DFT results

[HSE03] TiSiC2 (P3m1), (11-20) surface, 4.9 Å film: calculated direct band gap = 1.031 eV
[HSE] galena (PbS) (Fm-3m), (110) surface, 4.2 Å film: calculated direct band gap = 2.617 eV; vs experiment: bulk PbS (rocksalt, Fm-3m): smallest direct gap = 0.41 eV (300 K)
[HSE] orthorhombic vanadium pentoxide (010) (Pmmn), t_film = 11.5 Å: calculated direct band gap = 3.058 eV; vs experiment: bulk V2O5 (Pmmn): smallest direct gap = 2.3 eV (powder, diffuse reflectance)
[GGA-PBEsol] In4GaPAs4 (I-4m2), (100) surface, 6.3 Å film: calculated direct band gap = 0.727 eV
[HSE] ordered AlP0.2As0.8 (I-4m2): calculated direct band gap = 2.284 eV
[PBE+D3] LiInBr2I2 (P2/m): calculated direct band gap = 1.664 eV
[HSE03] ordered MgS0.5Se0.5 (R-3m): calculated direct band gap = 3.432 eV
[DFT-LDA] W3S5Se (Cm): calculated direct band gap = 1.498 eV
[GGA-PBE] ordered Hf0.5Zr0.5O2 (010) (P2_1/m), t_film = 7.2 Å: calculated direct band gap = 3.682 eV
[r²SCAN] ferroelectric lithium niobate (11-20), t_film = 5.1 Å: calculated direct band gap = 3.965 eV; vs experiment: bulk LiNbO3 (R3c): smallest direct gap = 4.3 eV (single crystal, 298 K, direct transition)
[rev-vdW-DF2] ordered Hf0.5Zr0.5S1.5Se0.5 (Pm), two-dimensional (2D) nanosheet, 1 monolayer: calculated direct band gap = 0.840 eV
[vdW-DF-C09] LaTaO4 (P2/c), (010) surface, 5.7 Å film: calculated direct band gap = 4.235 eV
[r²SCAN] rutile-type zirconia (P4_2/mnm): calculated direct band gap = 4.102 eV; vs experiment: ZrO2 (monoclinic, P21/c): smallest direct gap = 5.3 eV (electron energy loss spectroscopy)
[HSEsol] HfTiO4 (I-4m2): calculated direct band gap = 4.103 eV
[r²SCAN] 1T-tin diselenide, two-dimensional (2D) nanosheet, 2-layer stack: calculated direct band gap = 1.225 eV; vs experiment: bulk SnSe2 (CdI2 type (C6), P-3m1): smallest direct gap = 1.62 eV (direct transition, optical absorption)
[HSE06@PBE] barium hydride chloride (P4/nmm): calculated direct band gap = 4.319 eV
[HSE] Bi3SbSe3Te3 (Pm), two-dimensional (2D) nanosheet, 2-layer stack: calculated direct band gap = 0.760 eV
[HSE] ScInN2 (P4/mmm), (110) surface, 9.1 Å film: calculated direct band gap = 1.605 eV
[PW91] YSc2In2N5 (010) (Imm2), t_film = 6.9 Å: calculated direct band gap = 0.855 eV
[r²SCAN+D3(BJ)] Sb2Se2Te (R-3m), two-dimensional (2D) nanosheet, 2-layer stack: calculated direct band gap = 0.746 eV
[HSE06@PBE] monoclinic GaAlO3 (110), t_film = 8.7 Å: calculated direct band gap = 4.408 eV; vs experiment: GaAlO3 (alloy, R-3c): band gap = 6.45 eV (film, XPS energy-loss onset)
[GGA-PBEsol] alpha-quartz silica (0001) (P3_221), t_film = 5.5 Å: calculated direct band gap = 3.477 eV; vs experiment: bulk SiO2 (P42/mnm): optical gap = 8.75 eV (single crystal, 290 K, optical absorption threshold)
[GGA-PBE] antifluorite lithium selenide: calculated direct band gap = 3.378 eV
[HSE] InTaS2Se2 (Pm), two-dimensional (2D) nanosheet, 3-layer stack: calculated direct band gap = 0.510 eV